{"formula": "CO2", "sg": "C2", "case": "-3% (001) biaxial strain", "measured": "unstrained CO2 (Pa-3): volume 14.82 Å³/atom (150 K, diffraction)", "xc": "DFT (r2SCAN)", "average volume per atom [Å^3/atom]": 9}
{"formula": "AlSc2YN4", "sg": "R-3m", "case": "under 9 GPa", "xc": "DFT-PBEsol", "average volume per atom [Å^3/atom]": 11}
{"formula": "V2WTi2", "sg": "R-3m", "xc": "DFT (r2SCAN)", "average volume per atom [Å^3/atom]": 15}
{"formula": "CuSrSi", "sg": "P6_3/mmc", "xc": "hybrid DFT (HSE06)", "average volume per atom [Å^3/atom]": 23}
{"formula": "Al2InPAs2", "sg": "Imm2", "case": "under 0.5 GPa", "xc": "GFN1-xTB (tight binding)", "average volume per atom [Å^3/atom]": 23}
{"formula": "AlGa2Zr", "sg": "P4/mmm", "xc": "DFT (LDA)", "average volume per atom [Å^3/atom]": 16}
{"formula": "B2 FeCo", "sg": "Pm-3m", "case": "-1% (111) biaxial strain", "measured": "unstrained FeCo (Pm-3m): volume 11.66 Å³/atom (diffraction)", "xc": "DFT-PBEsol", "average volume per atom [Å^3/atom]": 11}
{"formula": "In4NSb3", "sg": "R3m", "xc": "PET-OMAD-S (machine-learned potential)", "average volume per atom [Å^3/atom]": 29}
{"formula": "Ag2MgSiSe4", "sg": "I-42m", "xc": "vdW-DF-cx", "average volume per atom [Å^3/atom]": 26}
{"formula": "ZnCaFr2I6", "sg": "P-3m1", "xc": "DFT-PBEsol", "average volume per atom [Å^3/atom]": 41}
{"formula": "Rh2FeZr3", "sg": "P4/mmm", "xc": "DFT-PBEsol", "average volume per atom [Å^3/atom]": 17}
{"formula": "Al3GaP2As2", "sg": "Pmm2", "case": "under 3 GPa", "xc": "DFT (r2SCAN)", "average volume per atom [Å^3/atom]": 21}
{"formula": "coesite (SiO2)", "measured": "volume 11.45 Å³/atom (diffraction)", "xc": "BKS (force field)", "average volume per atom [Å^3/atom]": 12}
{"formula": "CdHg2SeTe2", "sg": "Imm2", "case": "under 3 GPa", "xc": "Stillinger-Weber (force field)", "average volume per atom [Å^3/atom]": 30}
{"formula": "Al3PAsSb", "sg": "Imm2", "xc": "DFT (r2SCAN)", "average volume per atom [Å^3/atom]": 24}
{"formula": "Sr2SeI2", "sg": "P-3m1", "xc": "rVV10", "average volume per atom [Å^3/atom]": 39}
{"formula": "TiHf5S6", "sg": "P-62m", "case": "+2% (0001) biaxial strain", "xc": "r²SCAN-L", "average volume per atom [Å^3/atom]": 17}
{"formula": "Al2In3P3As2", "sg": "Imm2", "case": "+1% (001) biaxial strain", "xc": "hybrid DFT (HSE06)", "average volume per atom [Å^3/atom]": 25}
{"formula": "MoWO6", "sg": "R3m", "xc": "MACE-MPA-0 (machine-learned potential)", "average volume per atom [Å^3/atom]": 15}
{"formula": "Ca2PH", "sg": "P-3m1", "xc": "DFT (LDA)", "average volume per atom [Å^3/atom]": 22}
{"formula": "Au3Nb4", "sg": "P6/mmm", "xc": "PET-OMat-S (machine-learned potential)", "average volume per atom [Å^3/atom]": 18}
{"formula": "Al2GaInN4", "sg": "R-3m", "case": "+2% (0001) biaxial strain", "xc": "DFT (r2SCAN)", "average volume per atom [Å^3/atom]": 10}
{"formula": "Hf2ZrTa3Cr6", "sg": "Cmmm", "xc": "r²SCAN+rVV10", "average volume per atom [Å^3/atom]": 16}
{"formula": "SnCaSe3", "sg": "Pnma", "xc": "DFT (r2SCAN)", "average volume per atom [Å^3/atom]": 26}
{"formula": "rhombohedral TiBaO3", "measured": "volume 12.84 Å³/atom (diffraction)", "xc": "DFT-PBEsol", "average volume per atom [Å^3/atom]": 13}
{"formula": "SnTiS2Te2", "sg": "C2", "xc": "hybrid DFT (HSE06)", "average volume per atom [Å^3/atom]": 40}
{"formula": "Au2AgCsSe2", "sg": "C2/m", "xc": "DFT-PBEsol", "average volume per atom [Å^3/atom]": 31}
{"formula": "SnSr4P", "sg": "P4/mmm", "xc": "DFT (LDA)", "average volume per atom [Å^3/atom]": 35}
{"formula": "Hf2N2S", "sg": "P-3m1", "case": "+0.75% uniaxial strain along [0001]", "xc": "N12", "average volume per atom [Å^3/atom]": 14}
{"formula": "Sc6O", "sg": "P-31m", "xc": "DFT (r2SCAN)", "average volume per atom [Å^3/atom]": 21}
{"formula": "Au2K2SeS", "sg": "Pmc2_1", "xc": "DFT (r2SCAN)", "average volume per atom [Å^3/atom]": 32}
{"formula": "NbHfBN", "sg": "R3m", "xc": "DFT-PBEsol", "average volume per atom [Å^3/atom]": 12}